DFT results

Within HSE06, CdSiCS (space group No. 156) is found to have a calculated energy gap of 1.51 eV.

A freestanding sheet of ScSbSTe2 (space group No. 160) (3L) was studied in PBE+D3(BJ), where its calculated energy gap equals 0.00 eV.

Within HSE06@PBE, a freestanding sheet of gamma-gallium(II) selenide (1-layer) is found to have a calculated energy gap of 2.90 eV. When GaSe (R3m) is measured, the band gap is 3.5 eV (film, doped, 1 layer, 77 K, Scanning tunnelling spectroscopy).

Within PBEsol, ZrTiO4 (space group I-4m2) is found to have a calculated energy gap of 2.18 eV. In experiments on ZrTiO4 (alloy, Pbcn), the band gap is 3.65 eV (diffuse reflectance at room temperature).